Computed values

## Sr7Ca2 in P-31m
r2SCAN results
volume per atom: 54.0 Å3/atom

## Heusler Rh2NiSn
r2SCAN results
volume per atom: 14.5 Å3/atom
measured: volume = 14.44 Å³/atom (diffraction)

## LaMnN2 in #5
r2SCAN results
volume per atom: 14.8 Å3/atom

## Na4Pu3TiS8 in #12
r2SCAN results
volume per atom: 22.6 Å3/atom

## TiV6Sn6 in #191
r2SCAN results
volume per atom: 18.2 Å3/atom

## Sr5Si2As in I4/mcm
r2SCAN results
volume per atom: 31.6 Å3/atom

## Ba5Si2Bi in #140
r2SCAN results
volume per atom: 39.8 Å3/atom

## Fr2AlF6 in Fm-3m
r2SCAN results
volume per atom: 21.3 Å3/atom

## Ba3Sr2Pt in #71
r2SCAN results
volume per atom: 53.5 Å3/atom

## RaFeAsO in #129
r2SCAN results
volume per atom: 23.8 Å3/atom

## Ba5Ge2Sb in I4/mcm
r2SCAN results
volume per atom: 39.4 Å3/atom

## Ti2Pd3Al in #10
r2SCAN results
volume per atom: 15.1 Å3/atom

## Zr4PtGa in #124
r2SCAN results
volume per atom: 20.4 Å3/atom

## Fe(SO4)2 in P-1
r2SCAN+rVV10 results
volume per atom: 11.9 Å3/atom

## La6ReI10 in #2
r2SCAN+rVV10 results
volume per atom: 41.8 Å3/atom

## VWO4 in Cmcm
r2SCAN+U results
volume per atom: 10.9 Å3/atom

## LaNbSi in #129
r2SCAN results
volume per atom: 23.4 Å3/atom

## Ca8P2N3 in #12
r2SCAN results
volume per atom: 23.3 Å3/atom

## 3R-CuFeO2
HSE06+D3 results
volume per atom: 11.2 Å3/atom
measured: volume = 11.41 Å³/atom (diffraction)

## K2CuNiF6 in #127
r2SCAN+U results
volume per atom: 13.1 Å3/atom

## Mn3VSe4 in #35
r2SCAN+rVV10 results
volume per atom: 24.6 Å3/atom

## Ba3NS in C2/c
r2SCAN+rVV10 results
volume per atom: 33.8 Å3/atom

## Ba5ReN5 in #12
r2SCAN+rVV10 results
volume per atom: 25.7 Å3/atom

## Zn(V0.125Al0.875)2O4 in #141, configurationally random alloy
r2SCAN+U results
volume per atom: 9.6 Å3/atom